Calculated properties

## tin disulfide (SnS$_2$), nanosheet
HSE results
computed energy band gap: 2.46 eV

## Ga5AlP3As3 (Pmm2), +2% uniaxial strain along [001], other dimensions held
HSE06@PBE results
computed energy band gap: 1.90 eV

## silica (SiO$_2$) (P1), (001) in-plane biaxial strain of -2.4%
PBE0@PBE results
computed energy band gap: 8.34 eV
experiment: unstrained SiO2 (phase not stated): band gap = 9.0 eV (indirect)

## cadmium antimonide (CdSb) (P6$_3$mc)
HSEsol results
computed energy band gap: 0.00 eV
experiment: CdSb (Pbca): band gap = 0.5 eV

## ScNbO4 (Cmmm), +1.5% uniaxial strain along [100], other dimensions held
PBE+rVV10L results
computed energy band gap: 1.99 eV
experiment: unstrained ScNbO4 (monoclinic wolframite-type, P2/c): band gap = 4.8 eV (powder, UV-vis diffuse reflectance)

## Ba$_3$BPO$_3$ (P6$_3$/mmc), (0001) in-plane biaxial strain of -1%
HSE06@PBE results
computed energy band gap: 2.21 eV

## Ga4TeSe2S (P3m1), -4.5% biaxial strain in the (0001) plane, other dimensions held
HSE results
computed energy band gap: 0.68 eV

## LaYAl$_2$O$_6$ (R32), (0001) in-plane biaxial strain of -1%
HSE06@PBE results
computed energy band gap: 6.58 eV